DFT results

- rhombohedral intermetallic ZrMoMn2Ru4 (R-3m), -0.75% biaxial strain parallel to (0001): GGA-PBEsol cell volume per atom 14.3 Å3/atom
- trigonal CrCdSTe (P3m1): GGA-PBEsol cell volume per atom 21.1 Å3/atom
- rocksalt lead(II) telluride: PET-OMat-S (machine-learned potential) cell volume per atom 35.5 Å3/atom; vs observed: volume 33.73 Å³/atom (diffraction)
- tetragonal lead titanium tin oxide (Pb2TiSnO6) (P4mm): GGA-PBEsol cell volume per atom 13.0 Å3/atom
- orthorhombic tantalum niobium oxide (TaNb3O8) (Pmmm), +0.5% biaxial strain parallel to (001): r²SCAN cell volume per atom 11.9 Å3/atom
- tetragonal cesium rubidium manganese fluoride (Cs2RbMnF6) (I4/mmm): PBE+U cell volume per atom 20.7 Å3/atom
- orthorhombic TlGaPAs (Pmm2), +0.75% biaxial strain parallel to (001): GGA-PBE cell volume per atom 26.3 Å3/atom
- tetragonal HfZrGe2O8 (I-4), -2.25% biaxial strain parallel to (001): SevenNet-0 (machine-learned potential) cell volume per atom 10.4 Å3/atom